Computed values

SevenNet-0 (machine-learned potential) gives Co6PtPd (space group P4/mmm) an elastic constant C44 of 64.33 GPa, a Poisson's ratio (Hill average) of 0.360, a longitudinal speed of sound in a polycrystal of 4.438 km/s, a transverse speed of sound in a polycrystal of 2.075 km/s and an elastic Debye temperature of 302.9 K. PET-OMat-S (machine-learned potential) predicts that orthorhombic WHfO5 (space group Amm2) has a volume of 14.6 Å³ per atom. SevenNet-l3i5 (machine-learned potential) gives rhombohedral CoIr (space group R-3m) (-1.5% isotropic strain within the (0001) plane) (remark: not the ground state) an energy relative to the unstrained cell of 13.47 meV/atom and a mean in-plane stress, positive in tension of -11.90 GPa. LDA predicts that rhombohedral InSc3N4 (space group R-3m) has a hole mass (harmonic mean over directions) of 0.388 m_e. PBE gives cubic Sn3Na (space group Pm-3m) (-1.2% [001] uniaxial strain) (remark: doubtful) a mean Fermi velocity of 7.100 10⁵ m/s. MACE-MPA-0 (machine-learned potential) gives C36 Co2Nb an energy of formation of -0.16 eV per atom. In the lab, Co2Nb (Fd-3m) shows a formation enthalpy of -13.7 kcal/mol, or -0.198 eV/atom (298 K). GFN1-xTB (tight binding) predicts that GaB5N6 (space group P-62m) (-2.4% biaxial strain in the (11-20) plane, other dimensions held) (remark: doubtful: it relaxed to a cell whose proportions differ from the given one's by over 8%) has a mean electron mass of 1.20 electron masses. WC gives cubic AgCo (space group Pm-3m) an energy of formation of 0.55 eV per atom. rSCAN predicts that orthorhombic cadmium(II) carbonate (space group Pnma) has a mean electron mass of 0.61 electron masses. PBE+D3(BJ) predicts that Sn3S2Se4 (space group C2/m) has a density of 5.514 g/cm³, a mean distance to the nearest neighbour of 2.651 Å, a lattice constant a of 13.58 Å, a lattice constant b of 3.787 Å, a lattice constant c of 8.876 Å and a β of the conventional cell of 103.7 °. PBEsol predicts that InGaAl2O6 (space group R3) has a lattice constant a of 5.035 Å, a lattice constant c of 13.43 Å, a density of 5.654 g/cm³ and a mean distance to the nearest neighbour of 1.922 Å. MACE-MPA-0 (machine-learned potential) gives MgCdTe2 (space group P-4m2) a volume of 35.7 Å³ per atom. PBE+D3(BJ) gives rhombohedral diantimony triselenide (space group R-3m) a volume of 26.3 Å³ per atom. In the lab, Sb2Se3 (Pnma) shows a volume of 27.09 Å³/atom (diffraction). MACE-MPA-0 (machine-learned potential) gives tetragonal NbRb3O8 (space group I-42m) a volume of 17.7 Å³ per atom. PBE gives LiBaLaHf3O9 (space group P3m1) a density of 7.476 g/cm³, a mean distance to the nearest neighbour of 2.129 Å, a lattice constant a of 5.838 Å, a lattice constant c of 7.243 Å and a mean distance from the Ba site to its 3 nearest neighbours of 2.831 Å. PET-MAD-S 1.6 (machine-learned potential) predicts that Ga2AlSb3 (space group P3m1) (+1% biaxial strain in the (10-10) plane) has a lowest optical phonon at the zone centre (negative if imaginary) of 30.54 cm⁻¹. PBEsol gives rhombohedral Ge3Si3N8 (space group R3) a computed smallest direct gap of 2.999 eV. PBE gives tetragonal IrNa4O4 (space group I4/m) (-2.4% [110] uniaxial strain) a volume of 13.7 Å³ per atom. SevenNet-0 (machine-learned potential) gives InLiO (space group P4/mmm) (remark: without LO-TO splitting) a top optical phonon of 323 cm⁻¹. r2SCAN predicts that tetragonal lead(II) titanate (+1% isotropic strain within the (001) plane) has a volume of 13.1 Å³ per atom. As measured, unstrained PbTiO3 (P4mm) has a volume of 12.63 Å³/atom (diffraction). PBEsol predicts that trigonal Al2Ga3InN6 (space group P3m1) has an energy of formation of -0.74 eV per atom. r2SCAN predicts that InAl2Sb3 (space group P1) (+1.5% uniaxial strain along [001]) has a hole mass (harmonic mean over directions) of 0.147 m_e, an energy relative to the unstrained cell of 1.787 meV/atom and a uniaxial stress, positive in tension of 1.179 GPa. GLLB-SC gives trigonal SnGeTi2O8 (space group P3) (remark: doubtful) a mean electron mass of 3.81 electron masses. MACE-MPA-0 (machine-learned potential) gives Ti6CN5 (space group P2/m) (+1.5% uniaxial strain along [010]) a volume of 9.7 Å³ per atom. PBEsol gives a two-dimensional structure of germanium a density of states within about 0.2 eV of the Fermi level of 0.124 states/eV per atom and a mean in-plane Young's modulus of the sheet of 53.93 N/m. PBEsol predicts that ZnIn2Se4 (space group C2) has a volume of 26.4 Å³ per atom. As measured, ZnIn2Se4 (I-4) has a volume of 26.60 Å³/atom (diffraction). PBEsol predicts that tetragonal strontium tungsten oxide (-3% isotropic strain within the (001) plane) has a hole mass (harmonic mean over directions) of 2.197 m_e, an energy relative to the unstrained cell of 13.83 meV/atom and a mean in-plane stress, positive in tension of -5.107 GPa. optB86b-vdW gives tetragonal VPt (space group P4/mmm) a volume of 14.0 Å³ per atom. Experimentally, it has a volume of 14.08 Å³/atom (diffraction). PBEsol gives monoclinic Sn6S3Se2Te (space group P2/m) a computed band gap of 0.00 eV. r2SCAN gives trigonal Ge2VSbTe5 (space group P3m1) a net moment of 0.24 μB per atom. PET-OMat-S (machine-learned potential) gives trigonal ZrSiC2 (space group P3m1) (-1.6% isotropic strain within the (0001) plane) an energy relative to the unstrained cell of 7.222 meV/atom and a mean in-plane stress, positive in tension of -5.545 GPa. RPBE predicts that hexagonal BiMoI (space group P-6m2) has a density of states within about 0.2 eV of the Fermi level of 1.181 states/eV per atom.